## W$_{3}$MoS$_{2}$Se$_{6}$ (space group Pmm2)
HSE06+D3(BJ) results
computed VBM–CBM gap: 1.22 eV

## SiGe$_{9}$ (space group I-4m2)
r²SCAN results
computed E$_{g}$^dir: 0.651 eV

## Zr$_{2}$MoIn (space group P4/mmm)
PBEsol+DMFT results
highest long-lived on-site d-electron moment in the paramagnetic (PM) phase: 0.086 Bohr magnetons
largest equal-time local magnetic moment of any d shell: 1.696 Bohr magnetons
quasiparticle mass renormalisation: 1.042

## Hf$_{4}$AuZnN$_{2}$ (space group P-6m2)
MS-PBEl results
density of states within about 0.2 eV of the Fermi energy: 0.439 states/eV per atom

## AgPdAu$_{6}$ (space group I4/mmm)
SCAN results
remark: doubtful: it includes the strain energy of another functional's geometry
E$_{form}$: -0.06 eV per atom

## Ti$_{3}$Cu$_{2}$Zn (space group P4/mmm), constrained to the Sc$_{3}$Cu$_{2}$Zn lattice
LAK results
density of states within about 0.2 eV of the Fermi energy: 0.647 states/eV per atom
spin polarization ratio near the Fermi energy: 3.28 %
maximum site-projected spin moment: 0.797 Bohr magnetons

## V2TaSn (space group Cmcm), -2.25% biaxial strain in the (001) plane
HSE06 results
computed VBM–CBM gap: 0.00 eV

## 3R-MoTe2 (space group R3m)
r2SCAN+rVV10 results
remark: doubtful
lattice thermal conductivity parallel to c (300 K): 2.192 W/m·K
experiment: MoTe2 (P63/mmc): thermal conductivity 2.5 W/(m K) (single crystal, along c, 300 K, TDTR)

## HfPt$_{2}$Se$_{4}$Te$_{2}$ (space group P-3m1), constrained to the TiPt$_{2}$Se$_{4}$Te$_{2}$ lattice
rVV10 results
remark: doubtful
density of states within about 0.2 eV of the Fermi energy: 0.266 states/eV per atom

## YAgTe$_{2}$ (space group P-3m1)
LDA results
remark: without LO-TO splitting
ω$_{max}$(Γ): 182 cm^-1

## W$_{2}$AlC (space group P6$_{3}$/mmc), under biaxial strain of -2.25% in the (10-10) plane, other dimensions fixed
mBEEF results
density of states within about 0.2 eV of the Fermi energy: 0.521 states/eV per atom
energy relative to the unstrained structure: 24.75 meV/atom
avg. in-plane stress (+ = tension): -14.31 GPa

## Ni$_{3}$Sn (space group P6$_{3}$/mmc), -1.2% [1-100] uniaxial strain
HSE06 results
average volume per atom: 12.4 Å³ per atom
experiment: unstrained Ni3Sn (P63/mmc): volume 12.89 Å³/atom (diffraction)

## Ba$_{2}$AuO$_{4}$ (space group I4/mmm)
SevenNet-l3i5 (machine-learned potential) results
average volume per atom: 17.2 Å³ per atom

## CuSi (space group Immm)
r²SCAN results
lowest ω$_{opt}$(Γ) (< 0 if imaginary): 87.26 cm^-1

## TiPtCu (space group P4/nmm)
r²SCAN results
average volume per atom: 14.5 Å³ per atom

## Y3HfO (space group Pm-3m)
OFR2 results
density of states within about 0.2 eV of the Fermi energy: 1.194 states/eV per atom